Simulation summary

When CuLaAs [P6$_{3}$/mmc] (using the LaAgAs cell parameters) is calculated with r²SCAN+D3(BJ), the DOS within ~0.2 eV of E$_{F}$ is 0.894 states/eV per atom.

In the lab, Bi2Te3 (R-3m) shows a volume of 33.87 Å³/atom (diffraction). When Bi$_{2}$Te$_{3}$ [P2$_{1}$/m] is calculated with PBEsol, the volume per atom is 35.3 Å³ per atom.